Calculated properties

At the DD-r2SCANH with spin-orbit coupling level, trigonal Ta$_{2}$BaO$_{6}$ [P$\bar{3}$1m, No. 162] shows a calculated electronic band gap of 7.19 eV. In experiments on Ta2BaO6 (orthorhombic), the band gap is 4.1 eV. According to r2SCAN meta-GGA, trigonal GaAgP$_{2}$Se$_{6}$ [P$\bar{3}$1c, No. 163] has a calculated electronic band gap of 0.89 eV. When GaAgP2Se6 (α, orthorhombic, Pbca) is measured, the band gap is 2.6 eV. At the r2SCAN+rVV10 level, orthorhombic AlZnSbTe [Pmc2$_{1}$, No. 26] shows a calculated electronic band gap of 1.69 eV. According to HSE06 hybrid DFT, tetragonal Be$_{2}$CaN$_{2}$ [I4/mcm, No. 140] has a calculated electronic band gap of 3.68 eV. At the r2SCAN meta-GGA level, cubic IrNiTi$_{2}$ [Fm$\bar{3}$m, No. 225] shows a calculated electronic band gap of 0.00 eV. According to r2SCAN meta-GGA, tetragonal GaFeIr$_{2}$ [P4/mmm, No. 123] has a calculated electronic band gap of 0.00 eV. At the r2SCAN+D4 level, (C7H13N)(CBr4) [R3m] shows a calculated electronic band gap of 2.52 eV. At the evGW0 level, HfSiO4 [I41/amd] shows a calculated electronic band gap of 8.57 eV. In the lab, HfSiO4 (amorphous) shows a band gap of 6.0 eV. According to HSE06 hybrid DFT, cubic In$_{2}$ScNaF$_{6}$ [Fm$\bar{3}$m, No. 225] has a calculated electronic band gap of 4.26 eV. According to HSE06 hybrid DFT, monoclinic Sn$_{4}$SrCs$_{2}$ [P2$_{1}$/m, No. 11] has a calculated electronic band gap of 1.19 eV. According to r2SCAN meta-GGA, orthorhombic GaZnNa [Imma, No. 74] has a calculated electronic band gap of 0.00 eV. According to DD-r2SCANH with spin-orbit coupling, double perovskite YBa$_{2}$SbO$_{6}$ [Fm$\bar{3}$m, No. 225] has a calculated electronic band gap of 7.01 eV. At the HSE06 with spin-orbit coupling level, monoclinic BiTeI [C2/m, No. 12] shows a calculated electronic band gap of 0.80 eV. As measured, BiTeI (trigonal layered ambient-pressure phase, P3m1) has a band gap of 0.38 eV. At the HSE06 hybrid DFT level, monoclinic CrLa$_{2}$O$_{6}$ [C2/c, No. 15] shows a calculated electronic band gap of 3.30 eV. Experimentally, CrLa2O6 (C2/c) has a band gap of 2.39 eV (powder, diffuse reflectance absorption edge). At the r2SCAN meta-GGA level, tetragonal SrS·2H$_{2}$O [P4mm, No. 99] shows a calculated electronic band gap of 4.27 eV. According to r2SCAN+rVV10, monoclinic WS$_{4}$ [Cm, No. 8] has a calculated electronic band gap of 1.46 eV. According to HSE06 hybrid DFT, tetragonal Si$_{2}$O$_{3}$Br$_{2}$ [P$\bar{4}$, No. 81] has a calculated electronic band gap of 6.28 eV. According to r2SCAN+rVV10, monoclinic Al$_{2}$MgCl$_{8}$ [C2/c, No. 15] has a calculated electronic band gap of 5.89 eV. At the r2SCAN+rVV10 level, tetragonal MnMgSi [P4/nmm, No. 129] shows a calculated electronic band gap of 0.00 eV. At the r2SCAN meta-GGA level, D022 Al$_{3}$Nb shows a calculated electronic band gap of 0.00 eV. As measured, Al3Nb (tI8 (Al3Ti type), I4/mmm) has a band gap of 0 eV (a metal, no gap). According to HSE06 hybrid DFT, clinopyroxene NaScGe2O6 has a calculated electronic band gap of 5.63 eV. At the DD-r2SCANH with spin-orbit coupling level, monoclinic LuOCl [C2/m, No. 12] shows a calculated electronic band gap of 7.88 eV. At the r2SCAN meta-GGA level, cubic CuPd$_{2}$Mn [Fm$\bar{3}$m, No. 225] shows a calculated electronic band gap of 0.00 eV. At the HSE06 hybrid DFT level, rhombohedral CuKS [R32, No. 155] shows a calculated electronic band gap of 3.13 eV. At the HSE06 hybrid DFT level, tetragonal NiSr$_{2}$TeO$_{6}$ [I4/m, No. 87] shows a calculated electronic band gap of 3.69 eV. In experiments on NiSr2TeO6 (C2/m), the band gap is 3.97 eV (powder, diffuse reflectance). According to DFT (PBEsol), cubic TiSb [P2$_{1}$3, No. 198] has a calculated electronic band gap of 0.00 eV. At the r2SCAN+rVV10 level, rhombohedral Ho$_{3}$AsS$_{6}$ [R3, No. 146] (remark: 4f levels left out) shows a calculated electronic band gap of 2.16 eV. According to r2SCAN+rVV10, tetragonal Mn$_{2}$CsSbS [I4mm, No. 107] has a calculated electronic band gap of 0.54 eV. According to r2SCAN meta-GGA, trigonal Ti$_{3}$NiTe$_{6}$ [P$\bar{3}$1c, No. 163] has a calculated electronic band gap of 0.00 eV. According to DFT (PBEsol), orthorhombic Hf$_{2}$BiCsO$_{6}$ [Pmc2$_{1}$, No. 26] has a calculated electronic band gap of 3.63 eV. At the r2SCAN meta-GGA level, Cr2SiB2 [P63/mmc] (no spin) shows a calculated electronic band gap of 0.00 eV. At the HSE06 hybrid DFT level, BaAg2GeSe4 [I222] shows a calculated electronic band gap of 0.92 eV. In the lab, it shows a band gap of 1.57 eV (orthorhombic).